First-principles data

Q: What does PET-OMat-S (machine-learned potential) give for Heusler TiFe<sub>2</sub>Sn (space group Fm-3m, cubic) (under biaxial strain of -2.4% in the (001) plane) (remark: without LO-TO splitting)?
A: The highest Γ-point phonon frequency is 277 1/cm.

Task: estimate the DFT (LDA) result for cubic SrF2 (space group Fm-3m) (remark: without LO-TO splitting).
Answer: highest Γ-point phonon frequency 303 1/cm
Experiment gives it a highest zone-centre phonon of 383 cm⁻¹ (fluorite, 300 K).

Task: estimate the DFT (PBEsol) result for LiCuO2 (space group C2/m) (remark: without LO-TO splitting).
Answer: highest Γ-point phonon frequency 642 1/cm

Task: estimate the PBE+D3(BJ) result for CdZnSSe (space group P3m1) (remark: without LO-TO splitting).
Answer: highest Γ-point phonon frequency 278 1/cm

Q: What does DFT (PBE) give for a two-dimensional crystal of GaSe (remark: without LO-TO splitting)?
A: The highest Γ-point phonon frequency is 294 1/cm.

Q: What does PET-OMAD-S (machine-learned potential) give for tetragonal InLiO (space group P4/mmm, tetragonal) (under biaxial strain of +3% in the (110) plane) (remark: without LO-TO splitting)?
A: The highest Γ-point phonon frequency is 401 1/cm.

Task: estimate the DFT (PBE) result for TiSiO4 (space group Cmmm) (+2% uniaxial strain along [001], other dimensions held) (remark: without LO-TO splitting).
Answer: highest Γ-point phonon frequency 808 1/cm

Task: estimate the PBE+D3(BJ) result for trigonal Cd<sub>2</sub>AsCl (space group P3m1, trigonal) (remark: without LO-TO splitting).
Answer: highest Γ-point phonon frequency 206 1/cm

Task: estimate the DFT (PBE) result for tetragonal KScTi<sub>2</sub>O<sub>6</sub> (space group I-42m, tetragonal) (remark: without LO-TO splitting).
Answer: highest Γ-point phonon frequency 761 1/cm

Task: estimate the PET-OMat-S (machine-learned potential) result for orthorhombic Sr<sub>2</sub>ZnP<sub>2</sub> (space group Ibam, orthorhombic) (remark: without LO-TO splitting).
Answer: highest Γ-point phonon frequency 279 1/cm

Q: What does rev-vdW-DF2 give for hexagonal BN (space group P-6m2, hexagonal) (under uniaxial strain of +1% in the [11-20] direction) (remark: without LO-TO splitting)?
A: The highest Γ-point phonon frequency is 1332 1/cm.
Measurements on unstrained BN (hexagonal, P63/mmc) find a highest zone-centre phonon of 1370 cm⁻¹ (Lorentz oscillator parameters from literature infrared data).

Task: estimate the DFT (PBEsol) result for a two-dimensional crystal of CdBr<sub>2</sub> (+1.5% in-plane biaxial strain) (remark: without LO-TO splitting).
Answer: highest Γ-point phonon frequency 172 1/cm

Q: What does DFT (PBE) give for CsCl-type CsAu (space group Pm-3m, cubic) (under uniaxial strain of -1% in the [110] direction) (remark: without LO-TO splitting)?
A: The highest Γ-point phonon frequency is 49 1/cm.

Task: estimate the MACE-MPA-0 (machine-learned potential) result for tetragonal SrTiO<sub>3</sub> (space group P4mm, tetragonal) (+1.6% biaxial strain in (001), no Poisson relaxation) (remark: without LO-TO splitting).
Answer: highest Γ-point phonon frequency 541 1/cm
In the lab, unstrained SrTiO3 (cubic perovskite, Pm-3m) shows a highest zone-centre phonon of 546 cm⁻¹ (earlier experimental reports).

Q: What does CHGNet 0.3.0 (machine-learned potential) give for WC-type TaN (remark: without LO-TO splitting)?
A: The highest Γ-point phonon frequency is 536 1/cm.

Q: What does PET-OMat-S (machine-learned potential) give for Ni4AgCuSn2 (space group R-3m) (remark: without LO-TO splitting)?
A: The highest Γ-point phonon frequency is 216 1/cm.

Task: estimate the PET-MAD-S 1.6 (machine-learned potential) result for hexagonal Cs<sub>3</sub>IBr<sub>2</sub> (space group P-6m2, hexagonal) (remark: without LO-TO splitting).
Answer: highest Γ-point phonon frequency 94 1/cm

Task: estimate the DFT (PBEsol) result for cubic LuH<sub>2</sub> (+1.5% biaxial strain in (110), no Poisson relaxation) (remark: without LO-TO splitting).
Answer: highest Γ-point phonon frequency 1171 1/cm
When unstrained LuH2 (Fm-3m) is measured, the highest zone-centre phonon is 1200 cm⁻¹ (powder, Raman spectroscopy).

Task: estimate the PBE+D3(BJ) result for tetragonal HgZn<sub>3</sub>S<sub>4</sub> (space group P-4m2, tetragonal) (under biaxial strain of +2.4% in the (001) plane) (remark: without LO-TO splitting).
Answer: highest Γ-point phonon frequency 316 1/cm

Q: What does PET-OMAD-S (machine-learned potential) give for a two-dimensional crystal of MoSSe (uniaxial strain of +2.4% parallel to the shortest primitive vector) (remark: without LO-TO splitting)?
A: The highest Γ-point phonon frequency is 428 1/cm.

Task: estimate the SevenNet-0 (machine-learned potential) result for hexagonal Co<sub>4</sub>SnP (space group P-6m2, hexagonal) (remark: without LO-TO splitting).
Answer: highest Γ-point phonon frequency 307 1/cm

Q: What does WC give for tetragonal LiBr<sub>2</sub>F (space group P4/mmm, tetragonal) (remark: without LO-TO splitting)?
A: The highest Γ-point phonon frequency is 272 1/cm.

Q: What does MACE-MPA-0 (machine-learned potential) give for orthorhombic HfNb<sub>3</sub>O<sub>8</sub> (space group Immm, orthorhombic) (remark: without LO-TO splitting)?
A: The highest Γ-point phonon frequency is 567 1/cm.

Task: estimate the DFT (PBE) result for PtCoSi2 (space group Pmc21) (remark: without LO-TO splitting).
Answer: highest Γ-point phonon frequency 425 1/cm

Task: estimate the PET-MAD-S 1.6 (machine-learned potential) result for Ga3PAsSb (space group Imm2) (remark: without LO-TO splitting).
Answer: highest Γ-point phonon frequency 335 1/cm

Task: estimate the optB86b-vdW result for rhombohedral Al<sub>2</sub>CS (space group R3m, rhombohedral) (remark: without LO-TO splitting).
Answer: highest Γ-point phonon frequency 724 1/cm

Task: estimate the vdW-DF-C09 result for rhombohedral CsBrF<sub>6</sub> (space group R-3, rhombohedral) (remark: without LO-TO splitting).
Answer: highest Γ-point phonon frequency 522 1/cm
In the lab, it shows a highest zone-centre phonon of 562 cm⁻¹ (powder, Raman).

Q: What does PBE+D3(BJ) give for rhombohedral Cd<sub>2</sub>I<sub>3</sub>Cl (space group R-3m, rhombohedral) (under biaxial strain of +1.6% in the (0001) plane) (remark: without LO-TO splitting)?
A: The highest Γ-point phonon frequency is 169 1/cm.

Q: What does BLYP give for akimotoite (MgSiO<sub>3</sub>) (space group R-3, rhombohedral) (under biaxial strain of +3% in the (0001) plane) (remark: without LO-TO splitting)?
A: The highest Γ-point phonon frequency is 715 1/cm.
In the lab, unstrained MgSiO3 (R-3) shows a highest zone-centre phonon of 802 cm⁻¹ (powder, 293 K, Raman spectroscopy).

Q: What does GFN1-xTB (tight binding) give for hcp Ru (space group P63/mmc) (remark: without LO-TO splitting)?
A: The highest Γ-point phonon frequency is 197 1/cm.

Q: What does GFN1-xTB (tight binding) give for monoclinic Ga<sub>5</sub>AlN<sub>6</sub> (space group Cm, monoclinic) (remark: without LO-TO splitting)?
A: The highest Γ-point phonon frequency is 517 1/cm.

Task: estimate the MACE-MPA-0 (machine-learned potential) result for monoclinic Pt<sub>4</sub>GeSi (space group C2/m, monoclinic) (remark: without LO-TO splitting).
Answer: highest Γ-point phonon frequency 353 1/cm